Simulation summary

CdPb₂S₃ [Immm, #71], +1.6% biaxial strain in the (001) plane, other dimensions held / DFT-PBEsol (remark: without LO-TO splitting) / highest optical phonon frequency at Γ 226 cm-1
Pb₃HgS₄ [P4/mmm, #123] / PET-OMat-S (machine-learned potential) (remark: without LO-TO splitting) / highest optical phonon frequency at Γ 244 cm-1
orthorhombic tridymite (silicon dioxide) [C222₁, #20], +1% biaxial strain in the (001) plane / DFT-r2SCAN (remark: without LO-TO splitting) / highest optical phonon frequency at Γ 1258 cm-1; vs expt.: unstrained SiO2 (P42/mnm): highest zone-centre phonon = 966.2 cm⁻¹ (Raman)
NiSnF₆ [R-3, #148] / DFT-PBEsol (remark: without LO-TO splitting) / highest optical phonon frequency at Γ 575 cm-1
ZnTl₂SiP₄ [I-42m, #121] / DFT-PBEsol (remark: without LO-TO splitting) / highest optical phonon frequency at Γ 439 cm-1
InAl₂N₃ [I-4m2, #119], at 20 GPa / DFT-PBEsol (remark: without LO-TO splitting) / highest optical phonon frequency at Γ 791 cm-1
Mg₂GeZnO₄ [Pmm2, #25] / DFT-r2SCAN (remark: without LO-TO splitting) / highest optical phonon frequency at Γ 633 cm-1
CdPd₅As [P4/mmm, #123] / DFT-r2SCAN (remark: without LO-TO splitting) / highest optical phonon frequency at Γ 229 cm-1
Ga₄NPAs₂ [Amm2, #38] / DFT-PBEsol (remark: without LO-TO splitting) / highest optical phonon frequency at Γ 478 cm-1
Sn₂Se₃ (tin sesquiselenide) [R-3m, #166] / rVV10 (remark: without LO-TO splitting) / highest optical phonon frequency at Γ 186 cm-1
K₂MnCl₅Br [I4mm, #107] / MACE-MPA-0 (machine-learned potential) (remark: without LO-TO splitting) / highest optical phonon frequency at Γ 320 cm-1
BaSiF₆ (barium silicofluoride) [R-3, #148] / DFT-r2SCAN (remark: without LO-TO splitting) / highest optical phonon frequency at Γ 742 cm-1